r2SCAN predicts that MgP2Mo2O10 [P1] has a largest spin moment on one atom of 1.826 μB.
PBE+U predicts that PVO4 [Cmmm] (+2.4% biaxial strain in the (001) plane) has a largest spin moment on one atom of 1.716 μB. In experiments on PVO4 (Cmcm), the ordered moment is 0.8 μB (for V, at 2 K, by neutron diffraction, on a powder).
r2SCAN gives orthorhombic rubidium metavanadate (RbVO₃) [No. 57] a largest spin moment on one atom of 0.000 μB.
PBEsol predicts that tetragonal Au₅Ni₃ [No. 99] has a largest spin moment on one atom of 0.516 μB.
LDA predicts that triclinic HFeO₂ [No. 2] (at 6 GPa) has a largest spin moment on one atom of 3.702 μB. In experiments on HFeO2 (Pnma), the ordered moment is 3.64 μB (for Fe, at 65 K, by neutron diffraction, on a powder).
SCAN gives tetragonal Ga₂FeTe₄ [No. 111] a largest spin moment on one atom of 3.285 μB.
PBE gives Rb4MnBi2 [C2221] a largest spin moment on one atom of 4.170 μB.
r2SCAN gives tetragonal PdIrFe₂ [No. 123] (-0.8% biaxial strain in the (001) plane) a largest spin moment on one atom of 3.236 μB.
PBE gives cubic chromium monosilicide (CrSi) [No. 216] a largest spin moment on one atom of 2.132 μB and an energy relative to the P213 structure of 1316 meV/atom.
PBE+U gives Ti3VO8 [Cm] a largest spin moment on one atom of 1.036 μB.
PBE+U predicts that CdNi2O4 [I41/amd] has a largest spin moment on one atom of 1.290 μB.
LDA predicts that trigonal VMoS₂Se₂ [No. 156] (-1.2% biaxial strain in the (0001) plane) has a largest spin moment on one atom of 0.601 μB.
PBE+U gives rhombohedral FeInO₃ [No. 161] (spins ferromagnetic) a largest spin moment on one atom of 4.178 μB.
r2SCAN gives huntite-type Fe₃YB₄O₁₂ [No. 155] a largest spin moment on one atom of 4.200 μB.
LDA gives orthorhombic nickel(II) chromate (NiCrO₄) [No. 63] (+0.8% biaxial strain in the (001) plane) a largest spin moment on one atom of 1.022 μB, an energy relative to the unstrained cell of 0.779 meV/atom and a mean in-plane stress, positive in tension of 1.823 GPa.
PBE+U predicts that monoclinic Sr₂EuI₆ [No. 15] has a largest spin moment on one atom of 6.750 μB.
PBEsol gives AgMnO2 [Cmcm] (+3% biaxial strain in the (001) plane) a largest spin moment on one atom of 3.658 μB and a mean in-plane stress, positive in tension of 5.525 GPa.
r2SCAN predicts that orthorhombic TlMnF₅ [No. 62] has a largest spin moment on one atom of 4.530 μB.
PBE gives HfFe6Ge6 [P6/mmm] a largest spin moment on one atom of 1.990 μB. As measured, it has an ordered moment of 1.9 μB (for Fe, powder neutron diffraction at low temperature).
PBE+U predicts that orthorhombic Nb₂V₂Pt₄O₁₃ [No. 44] has a largest spin moment on one atom of 1.150 μB.
PBEsol predicts that rhombohedral Mn₂PBr [No. 166] (on the lattice of Mn2PCl) has a largest spin moment on one atom of 3.515 μB.
PBE+U predicts that tetragonal Ni₃Y₄O₁₀ [No. 139] has a largest spin moment on one atom of 1.490 μB.
PBE+U predicts that Sr5V2Mn3O15 [P1] has a largest spin moment on one atom of 2.990 μB.
PBE+U gives orthorhombic MoCr₂O₆ [No. 41] a largest spin moment on one atom of 2.960 μB.
PBE+U predicts that γ-sodium ferrite has a largest spin moment on one atom of 4.130 μB. Experimentally, NaFeO2 (β, Pna21) has an ordered moment of 4.2 μB (for Fe, 290 K).
r2SCAN gives tetragonal MnMgTe₂ [No. 115] a largest spin moment on one atom of 4.361 μB.
PBE+U gives orthorhombic CrVZnO₄ [No. 74] a largest spin moment on one atom of 2.930 μB.
PBE+U predicts that monoclinic Sn₃FeNaO₈ [No. 8] has a largest spin moment on one atom of 4.300 μB.
PBE predicts that MgCd2CoO4 [P3m1] (remark: not the ground state) has a largest spin moment on one atom of 2.365 μB.
r2SCAN+D3(BJ) predicts that rock-salt gadolinium(III) nitride (+1% biaxial strain in the (110) plane, other dimensions held) has a largest spin moment on one atom of 6.791 μB. In the lab, GdN (Fm-3m) shows an ordered moment of 7 μB (film, 79.4 nm, for Gd, SQUID saturation magnetisation).
mBJ gives rhombohedral trimanganese tellurate (Mn₃TeO₆) [No. 148] (remark: not the ground state) a largest spin moment on one atom of 4.557 μB.
PBE predicts that orthorhombic Fe₂Lu₅B₂C₅ [No. 65] has a largest spin moment on one atom of 0.990 μB.